formula & symmetry & theory & result & measured \\
\hline
monoclinic C$_7$H$_4$Cl$_4$FGaO & P2$_1$/m, #11 & r2SCAN+rVV10 & m$_e$* (7° from c*) 2.2 m0; electron effective mass m$_e$* along the b direction 6.5 m0; electron effective mass m$_e$* at 7° from a 6.5 m0 & - \\
monoclinic EuUI$_6$ & C2/c, #15 & HSE06 & calculated band-gap energy 1.4 eV & - \\
tetragonal BaMnRuAs$_2$ & I-4m2, #119 & r²SCAN & resistivity–mean free path product along the worst axis 35.4 ×10⁻¹⁶ Ω m²; transport spin polarisation 9 % & - \\
orthorhombic SrTaO$_2$N & Ima2, #46 & r2SCAN with spin–orbit coupling & hole-band spin splitting 0.00 meV; spin-orbit split-off energy of the conduction band 0.36 eV; spin splitting Δ$_{CB}$ 56 meV; conduction-band spin-splitting coefficient α 0.61 eV Å & - \\
Cs2TlPuBr6 & Pmmn & r2SCAN+U & magnitude of m$_s$(Pu) with SOC 4.63 μB; net spin magnetic moment including spin–orbit interaction 4.86 μB per formula unit & - \\
monoclinic Cs$_2$Nd$_2$PaSe$_6$ & C2/m, #12 & r2SCAN+rVV10 & nearest-neighbour bond length d(Pa–Se) 2.87 Å; nearest-neighbour bond length d(Nd–Se) 2.96 Å; nearest-neighbour bond length d(Cs–Se) 3.61 Å & - \\
K2HgSe2 & C2/m & r2SCAN with spin–orbit coupling & hole-band spin splitting 0.00 meV; linear spin-splitting coefficient for holes 0.00 eV Å; spin splitting Δ$_{CB}$ 0.00 meV; conduction-band spin-splitting coefficient α 0.00 eV Å & - \\
trigonal Cs$_3$BiU$_2$S$_9$ & P-3m1, #164 & r2SCAN+rVV10 & nearest-neighbour bond length d(U–S) 2.48 Å; nearest-neighbour bond length d(Bi–S) 2.76 Å; nearest-neighbour bond length d(Cs–S) 3.66 Å & - \\
monoclinic SrMnTi(PO$_4$)$_3$ & Cc, #9 & r2SCAN+U & avg. Bader vol. (Sr) 18.7 Å^3; avg. Bader vol. (Mn) 7.8 Å^3; avg. Bader vol. (Ti) 6.8 Å^3; avg. Bader vol. (P) 2.8 Å^3; avg. Bader vol. (O) 15.9 Å^3 & - \\
orthorhombic Mg$_6$Bi$_3$Sb & Cmc2$_1$, #36 & r2SCAN+rVV10 & ΔE$_{hull}$ 51 meV/atom; cohesive energy (E$_{coh}$) 2.44 eV per atom; calculated density 5.06 g/cm³; formation enthalpy with spin-orbit coupling -0.285 eV per atom & - \\
orthorhombic NbMo$_2$ & Fmmm, #69 & r²SCAN & closest Mo–Mo contact distance 2.69 Å; closest Nb–Nb contact distance 2.78 Å & - \\
monoclinic V$_2$Co$_3$Pt$_4$ & C2/m, #12 & r²SCAN & volume per atom 13 Å^3/atom & - \\
tetragonal LaMnCuP$_2$ & I-4m2, #119 & HSE06 & calculated band-gap energy 0.0 eV & - \\
Ba2AlSe4 & P21/m & r2SCAN+rVV10 & DOS(E$_F$) 0.073 per eV per atom & - \\
hexagonal SrNb$_2$O$_6$ & P6$_3$/mcm, #193 & r²SCAN & volume per atom 14 Å^3/atom & SrNb2O6 (P21/c): volume 13.18 Å³/atom (diffraction) \\
Sr3Pd2Zn2P4 & P-3m1 & r²SCAN & nearest-neighbour bond length d(Pd–P) 2.38 Å; nearest-neighbour bond length d(Zn–P) 2.47 Å; nearest-neighbour bond length d(Sr–P) 3.08 Å; nearest-neighbour bond length d(Sr–Pd) 3.26 Å & - \\
N8PuSr3Th3 & R-3m & r²SCAN & average Sr Bader charge 1.48 e; average Th Bader charge 2.37 e; average Pu Bader charge 2.14 e; average N Bader charge -1.71 e & - \\
cubic Cs$_2$InCrF$_6$ & Fm-3m, #225 & r2SCAN+U & V$_{zz}$(F) 8.28 ×10²¹ V/m²; η of the EFG at F 0.00 & - \\
monoclinic MgZn$_2$Al$_6$ & C2/m, #12 & r²SCAN & nearest-neighbour bond length d(Zn–Al) 2.78 Å; closest Al–Al contact distance 2.79 Å; nearest-neighbour bond length d(Mg–Zn) 2.84 Å & - \\
hexagonal Cs$_3$OsN$_3$ & P6$_3$/m, #176 & r2SCAN with spin–orbit coupling & hole-band spin splitting 0.00 meV; linear spin-splitting coefficient for holes 0.00 eV Å; spin splitting Δ$_{CB}$ 0.00 meV; conduction-band spin-splitting coefficient α 0.00 eV Å & - \\
monoclinic Na$_2$MnP$_5$O$_{15}$ & P2$_1$/m, #11 & HSE06 & calculated direct band gap 3.58 eV & - \\
monoclinic K$_4$AuBi & C2/c, #15 & r²SCAN & calculated direct band gap 0.65 eV; calculated E$_g$ (with SOC) 0.31 eV & - \\
KPbInF6 & Imma & r²SCAN & electron effective mass m$_e$* along the b direction 0.93 m0; m$_e$* along a 0.98 m0; effective mass of electrons along the crystallographic c axis 1.3 m0 & - \\
monoclinic Rb$_3$Cu$_2$PdF$_9$ & C2, #5 & r2SCAN+U & average Rb Bader charge 0.91 e; average Cu Bader charge 1.42 e; average Pd Bader charge 1.30 e; average F Bader charge -0.76 e & - \\